First-principles data

| Formula | Space group | Case | Functional | Remark | Result | measured |
|---|---|---|---|---|---|---|
| MnScThO$_{5}$ | No. 7 | - | r²SCAN+U | - | energy above the convex hull of competing phases 72 meV atom⁻¹ | - |
| NiFeNbO$_{4}$F$_{2}$ | No. 6 | - | r²SCAN+U | - | shear modulus 71 GPa; Young's modulus E 186 GPa | - |
| MgCoN | No. 131 | - | DFT-PBEsol | - | shear modulus 64 GPa; Young's modulus E 165 GPa | - |
| Cu$_{2}$VS$_{2}$ | No. 194 | - | r²SCAN+rVV10 | - | mean atomic volume 13.9 Å3/atom | - |
| HfSbSiSe$_{6}$ | No. 14 | - | r²SCAN+rVV10 | - | ΔE$_{f}$ -0.74 eV atom⁻¹ | - |
| NbCo$_{2}$As$_{3}$ | No. 187 | - | r²SCAN+rVV10 | - | density 8.19 g cm⁻³; energy above the convex hull of competing phases 32 meV atom⁻¹; energy of cohesion 4.72 eV atom⁻¹; total density of states (TDOS) at E$_{F}$ 0.56 per eV per atom | - |
| Mn$_{3}$Te$_{4}$ | No. 12 | - | DFT (r2SCAN) | the magnetic order is undecided | largest atom-resolved magnetic moment 4.30 Bohr magnetons; saturation magnetization 0.82 T; absolute spin polarisation at the Fermi level 99 %; min(E$_{non}$-FM) − E$_{FM}$ 0.0 meV per magnetic atom | - |
| Cs$_{4}$CuGaTe$_{4}$ | No. 82 | - | r²SCAN+rVV10 | - | ΔE$_{f}$ -0.88 eV atom⁻¹ | - |
| copper(II) metaborate (CuB2O4) | R-3 | - | r²SCAN+U | the magnetic order is undecided | net spin moment 0.00 μB/atom | - |
| Mn2Fe5GaN8 | I-4m2 | - | DFT (r2SCAN) | - | shear modulus 55 GPa; Young's modulus E 149 GPa | - |
| Tl$_{3}$PbNi$_{4}$O$_{14}$ | No. 166 | - | DFT (r2SCAN) | - | incompressibility 186 GPa | - |
| SrMgFe$_{4}$O$_{8}$ | No. 4 | - | hybrid DFT (HSE06) | - | mean atomic volume 14.5 Å3/atom | - |
| VSe | No. 166 | - | r²SCAN+rVV10 | - | largest atom-resolved magnetic moment 2.43 Bohr magnetons; saturation magnetization 0.00 T; min(E$_{non}$-FM) − E$_{FM}$ -217 meV per magnetic atom | - |
| gamma-Sn$_{3}$N$_{4}$ | - | - | DFT (r2SCAN) | - | ΔE$_{f}$ 0.08 eV atom⁻¹ | - |
| SrMo$_{2}$O$_{4}$ | No. 11 | - | DFT (r2SCAN) | - | mean atomic volume 13.0 Å3/atom | - |
| SnNbF$_{6}$ | No. 12 | - | HSE06+D3 | - | largest atom-resolved magnetic moment 0.53 Bohr magnetons; saturation magnetization 0.00 T; min(E$_{non}$-FM) − E$_{FM}$ -4 meV per magnetic atom | - |
| Ca$_{3}$LaGaSb$_{4}$ | No. 161 | - | DFT (r2SCAN) | - | theoretical minimum vertical gap between the valence and conduction bands 0.28 eV | - |
| Hg$_{3}$(SO$_{4}$)S$_{2}$ | No. 36 | - | r²SCAN+rVV10 | - | density 7.02 g cm⁻³; energy of cohesion 3.16 eV atom⁻¹ | - |
| InSn3Sb | R-3m | (01-12) surface | r²SCAN+rVV10 | perhaps lowered by a distortion | E$_{surf}$ 0.69 J m⁻² | - |
| Nb$_{2}$VTeSe$_{8}$ | No. 11 | - | r²SCAN+D4 | - | mean atomic volume 22.4 Å3/atom | - |
| NaSrCaF$_{5}$ | No. 19 | - | DFT (r2SCAN) | - | ΔE$_{f}$ -3.87 eV atom⁻¹ | - |
| MnRu$_{3}$ | No. 221 | double counting: fixed, bands: pbesol, kelvin: 600 | PBEsol+DMFT at 600 K with a fixed double counting, paramagnetic | - | gap in the paramagnetic DMFT spectral function 0.0 eV; effective mass enhancement from dynamical mean-field theory 2.73; Sommerfeld coefficient γ per formula unit from DMFT 38.4 mJ/(mol K²); largest long-lived local moment of the paramagnet along a single axis from dynamical mean-field theory 1.85 Bohr magnetons; largest DMFT instantaneous on-site magnetic moment (z component) 2.72 Bohr magnetons | - |
| Ba$_{3}$MnIr$_{3}$O$_{14}$ | No. 8 | - | hybrid DFT (HSE06) | - | theoretical band gap 0.00 eV | - |
| Mg$_{2}$GeO$_{4}$ | No. 227 | - | DFT (r2SCAN) | - | mean atomic volume 10.0 Å3/atom | volume = 10.01 Å³/atom (diffraction) |